First-principles data

We ran WC on InN in Fm-3m, cubic (in the unit cell of YN) and found that its calculated band gap is 0.00 eV. Experimentally, unstrained InN (wurtzite, P63mc) has a band gap of 0.7 eV (298 K, approximate). When wurtzite AsGa in P63mc, hexagonal is calculated with PBE0@PBE, the calculated band gap is 1.48 eV. In the lab, AsGa (sphalerite, F-43m) shows a band gap of 1.42 eV (298 K). We ran GGA-PBEsol on Co5Ge6HfNi in Cmm2, orthorhombic (external pressure of 10 GPa) and found that its calculated band gap is 0.00 eV. We ran HSE06+D3(BJ) on InGa3TeSe3 in P3m1 (at 1.5 GPa) and found that its calculated band gap is 0.60 eV. When AlGa2N3 in Cm, monoclinic is calculated with HSE06@PBE, the calculated band gap is 3.90 eV. As measured, AlGa2N3 (alloy, P63mc) has a band gap of 4.09 eV (film, photoluminescence peak). When O6SnSrTi2 in P4/mmm, tetragonal (in the unit cell of SrSnZr2O6) is calculated with GGA-PBEsol, the calculated band gap is 1.60 eV. We ran GGA-PBE on AsFeO6Pb2 in Fm-3m, cubic (external pressure of 5 GPa) and found that its calculated band gap is 0.43 eV. When vacancy-ordered double perovskite Cl6Rb2Sn in Fm-3m, cubic is calculated with GW (G0W0 from PBE), the calculated band gap is 5.03 eV. Experiment gives Cl6Rb2Sn (Fm-3m) an optical gap of 4.42 eV (powder, diffuse reflectance). We ran HSE06@PBE on 8H-CSi in P63mc, hexagonal (ε_biax = +2% in the (0001) plane, all other strains zero) and found that its calculated band gap is 2.61 eV. Experiment gives unstrained CSi (8-layer polytype, P63mc) a band gap of 2.8 eV (optical). We ran HSE06@PBE on AsO4P in Pnma, orthorhombic (-3% (100) biaxial strain) and found that its calculated band gap is 6.56 eV. When Al6Ca4O13 in I-43m, cubic (-3% (001) biaxial strain) is calculated with HSE06@PBE, the calculated band gap is 5.55 eV. We ran GGA-PBE on ordered KMg0.5Hg0.5Br3 in P4/mmm, tetragonal (external pressure of 4.5 GPa) and found that its calculated band gap is 0.00 eV. When Ce2O6Zr in P-3m1, trigonal is calculated with optB88-vdW, the calculated band gap is 1.77 eV. When monoclinic GaAlO3 in C2/m (-1% biaxial strain in the (001) plane) is calculated with HSE06@PBE, the calculated band gap is 5.28 eV. As measured, GaAlO3 (alloy, R-3c) has a band gap of 6.45 eV (film, XPS energy-loss onset). When ordered Zr0.75Hf0.25O2 in Amm2, orthorhombic (under uniaxial strain of -3% in the [100] direction, other dimensions fixed) is calculated with PW91, the calculated band gap is 4.07 eV. When RbLiSe in F-43m is calculated with PBE0, the calculated band gap is 3.53 eV. When CNb2 in Pnma, orthorhombic (-1.6% uniaxial deformation along [010]) is calculated with GGA-PBE, the calculated band gap is 0.00 eV. As measured, unstrained NbC0.5 (alloy, orthorhombic) has a band gap of 0 eV (a metal, no gap). When Fe4Ni3 in Immm, orthorhombic (-1.2% (001) biaxial strain) is calculated with GGA-PBEsol, the calculated band gap is 0.00 eV. We ran PBE0 on In2TeS in Fmmm (-0.8% uniaxial strain along [001]) and found that its calculated band gap is 0.86 eV. When Ca6MgTl in R-3m, rhombohedral (+1.5% (0001) biaxial strain) is calculated with GGA-PBEsol, the calculated band gap is 0.00 eV. When LaNa2O4Y in C2/m, monoclinic is calculated with r²SCAN, the calculated band gap is 4.64 eV. When PSbZn3 in Pmm2, orthorhombic is calculated with PBE+D3, the calculated band gap is 0.00 eV. When CdPb2S3 in P-3m1, trigonal (in the unit cell of Pb2ZnS3) is calculated with DFT-LDA (remark: doubtful: the gap is so narrow that the bands may be crossed or inverted), the calculated band gap is 0.05 eV. We ran HSE06@PBE on PbMgS2 in R3m (at 8 GPa) and found that its calculated band gap is 1.27 eV.